Simulation summary

Compound	Space group	Case	Method	Remark	Result	experimental value
Cd2PdLi	Fm-3m, #225	P = 5 GPa	r²SCAN	-	N(E) within ~0.2 eV of EF 0.298 states/eV per atom; Fermi velocity averaged over the Fermi surface 11.61 10⁵ m/s; Voigt–Reuss–Hill shear modulus 28.46 GPa; isotropic Young's modulus in the Voigt–Reuss–Hill (VRH) scheme 78.40 GPa; second-order elastic constant C11 116.8 GPa; second-order elastic constant C12 101.0 GPa	-
Ni2CoFe	Pmm2, #25	-0.5% axial strain in the [001] direction	PBE	-	atomic volume 11 Å³/atom	-
Cd3Mg3S5Se	Cm	-	PET-OMat-S (machine-learned potential)	-	atomic volume 25 Å³/atom	-
Nb3TaP4	P1, #1	-	HSEsol	doubtful: the step to a band edge, which was taken from another method's bands, may not hold here	calculated bandgap energy 0.0 eV	-
Rb2PdC2	P-3m1	-	LDA	-	effective mass of electrons 0.41 mₑ	-
ZnHgSiSe2S2	P-4, #81	-	optB86b-vdW	-	effective mass of electrons 0.18 mₑ	-
δ-gallium selenide	P6_3mc, #186	uniaxial [11-20] strain of +1%, laterally clamped	HSE06@PBE	-	calculated bandgap energy 1.6 eV	GaSe (P63mc): band gap 2.3 eV (film, 3 layers, 77 K, scanning tunnelling spectroscopy)
Co2Pt2SiGe	P-6m2	at 4 GPa	PBE	-	unit cell dimension a 4.033 angstrom; c lattice constant 5.476 angstrom; ρ_calc 13.10 g/cc; average distance from each atom to its closest neighbor 2.449 angstrom; ⟨d⟩ from the Pt site to its 14 NNs 2.707 angstrom	-